Computed values

| Formula | Space group | System | Theory | Atomic volume [Å3/atom] | experiment |
|---|---|---|---|---|---|
| Zn4SSe3 | Cm | - | LDA | 21 | - |
| RuPt | P-6m2 | at 8 GPa | r2SCAN | 14 | - |
| CdSn2O5 | Cmcm | -4.5% biaxial strain in the (001) plane | PET-OMat-S (machine-learned potential) | 14 | - |
| Li4AgCuAs2 | R3m | - | PET-MAD-S 1.6 (machine-learned potential) | 14 | - |
| Al5NP3As | Imm2 | - | PET-OMat-S (machine-learned potential) | 19 | - |
| TiOHCl | Pmm2 | +0.8% biaxial strain in the (001) plane | PBEsol | 12 | - |
| In3GaSb4 | Cm | - | PBE | 35 | - |
| Co2TlSe2 | I4/mmm | - | SevenNet-l3i5 (machine-learned potential) | 20 | volume = 19.73 Å³/atom (diffraction) |